GeTe in Pnma, #62
functional: r2SCAN+rVV10
volume: 26.9 Å³ per atom
lab value: GeTe (Fm-3m): volume = 26.81 Å³/atom (diffraction)

Sn2MoS3Te3 in P3m1, #156
functional: optB88-vdW
volume: 26.5 Å³ per atom

ZnCdHg2S4 in I-4
functional: PBEsol+D3(BJ)
volume: 22.9 Å³ per atom

NiCu2 in P-3m1, #164, +0.75% uniaxial strain along [11-20]
functional: MEAM (force field)
volume: 11.5 Å³ per atom

NiPd4Al5 in P4/mmm, #123
functional: PET-OMat-S (machine-learned potential)
volume: 14.1 Å³ per atom

Ti2GaO in R3m, #160
functional: r2SCAN+D3(BJ)-ATM
volume: 12.6 Å³ per atom

CaSe in P63/mmc
functional: WC
volume: 25.7 Å³ per atom

CaSiPAs in I212121, #24
functional: r2SCAN+D3(BJ)
volume: 22.3 Å³ per atom